Simulation summary

(100) SnSe3 surface (P21/m, No. 11), 16.8 Å film by rev-vdW-DF2 → ionization energy 4.7 eV
InAgS2 (Pmn21, No. 31) by r²SCAN+D4 → density of states within about 0.2 eV of the Fermi level 0.037 states/eV per atom
CuAgO2 (P63/mmc, No. 194), neutral Va(O), 32-atom cell, from the pure elements by GGA-PBEsol (remark: doubtful) → formation energy 1.2 eV
(10-10) In6N3PAs2 surface (P31m, No. 157), 11.5 Å film by r²SCAN → electron affinity 4.7 eV
InNi6Sb (P4/mmm, No. 123), neutral Sb(Ni) (next to 8 Ni and 4 Sb), 32-atom cell, from the pure elements by HSE (remark: doubtful: it includes the strain energy of another functional's geometry) → formation energy 2.0 eV
Ta8CrCo15 (R-3m) by HSE (remark: doubtful) → largest spin moment on one atom 2.144 μB
Pt2PdB (Cmcm), (100) surface, 8.4 Å film by r²SCAN → density of states within about 0.2 eV of the Fermi level 0.529 states/eV per atom
Sn2SiGe3 (P1), Sb substituting for Ge (site 3 of 6), 1 in 12 by LDA → theoretical gap between filled and empty levels 0.000 eV
CoC4N2H8O4 (C2/m, No. 12) by r²SCAN+D3(BJ) → largest spin moment on one atom 2.657 μB
VRh (P4/mmm), (101) surface, 8.7 Å film by MS-B86bl → surface energy 2.5 J/m2
TiSe (Cmme) by r²SCAN+D3(BJ) → volume 18 Å³/atom; vs experimental value: TiSe (P63/mmc): volume = 17.06 Å³/atom (diffraction)
(100) ordered Mg0.5Zn0.5O surface (Pmma, No. 51), 10.6 Å film by HSE12 → electron affinity 1.9 eV
(010) Ru2WV3 surface (Cmmm, No. 65), 19.1 Å film by GGA-PBEsol → work function 4.8 eV
Ga4In4SiP5Sb2 (P3m1, No. 156), far pair by r²SCAN+rVV10 (remark: doubtful: it includes the strain energy of another functional's geometry) → interaction energy of the pair (negative for attraction) -0.459 eV
Ga2YLa (P4/mmm, No. 123), neutral Y(Ga), 32-atom cell by r²SCAN → density of states within about 0.4 eV of the Fermi level 0.664 states/eV per atom
(11-20) TiNb3C2Ge2 surface (P3m1, No. 156), 6.3 Å film by GGA-PBEsol → work function 4.0 eV
KRh2P2 (I4/mmm), (100) surface, 3.9 Å film by PBEsol+DMFT → largest lasting moment of a d shell in the paramagnet 0.067 μB, largest instantaneous moment of a d shell 1.179 μB, mass enhancement of the quasiparticles 1.063
Mg3Zr2Ga3 (Pmmm), Cd substituting for Mg (site 1 of 3), 1 in 12 by HSE → density of states within about 0.4 eV of the Fermi level 0.283 states/eV per atom
LaCu4Ga (F-43m), Au substituting for Cu, 1 in 16 by r²SCAN → lattice constant a 7.286 Å, mean distance from the doped site to its 6 nearest neighbours 2.670 Å, change in volume per atom 2.189 %
Al2Co9V (P4/mmm, No. 123), neutral Va(Al), 48-atom cell by optPBE-vdW (remark: doubtful) → density of states within about 0.4 eV of the Fermi level 1.371 states/eV per atom, spin polarisation near the Fermi level -62.35 %, net spin moment of the cell 39.98 μB, largest spin moment on one atom 1.498 μB
(010) Cu2GeSeTe2 surface (Imm2, No. 44), 12.3 Å film by r²SCAN → mean distance to the nearest neighbour 2.443 Å, distance between the film's outermost nuclei 10.61 Å, shortest distance between two atoms 2.329 Å
(11-20) CuBaSi surface (P-6m2, No. 187), 8.2 Å film by r²SCAN → mean distance to the nearest neighbour 2.629 Å, distance between the film's outermost nuclei 6.598 Å, shortest distance between two atoms 2.272 Å
(10-11) Co3Fe2 surface (R-3m, No. 166), 4.2 Å film by GGA-PBEsol (remark: not the ground state) → density of states within about 0.2 eV of the Fermi level 1.051 states/eV per atom, spin polarisation near the Fermi level -63.92 %, largest spin moment on one atom 2.731 μB
MgTiO3 (P-1) by GGA-PBEsol → volume 14 Å³/atom; vs experimental value: MgTiO3 (R-3): volume = 10.25 Å³/atom (diffraction)
MoZrTi2Te8 (P2/m, No. 10) by LDA (remark: not the ground state) → net magnetic moment 0.0 μB/atom
AuRu3Ir4Ca4 (P2/m, No. 10) by GGA-PBEsol → volume 18 Å³/atom
(001) MgBa2O3 surface (C2/c, No. 15), 12.5 Å film by WC → electron affinity 0.6 eV
NiB (C2/c, No. 15), Cl(B), 1 in 16 by r²SCAN → density of states within about 0.4 eV of the Fermi level 0.391 states/eV per atom
(110) CaSrGe surface (F-43m, No. 216), 10.4 Å film by HSE → ionization energy 3.2 eV
CoCr2 (I4/mmm, No. 139), Al(Co), 1 in 9 by LDA (remark: doubtful: it includes the strain energy of another functional's geometry) → substitution energy 0.1 eV
Sr4S3 (R-3m), (10-11) surface, 3.6 Å film by rev-vdW-DF2 → work function 2.6 eV
Al3CuRu2 (P4/mmm, No. 123) by HSE → density of states within about 0.2 eV of the Fermi level 0.212 states/eV per atom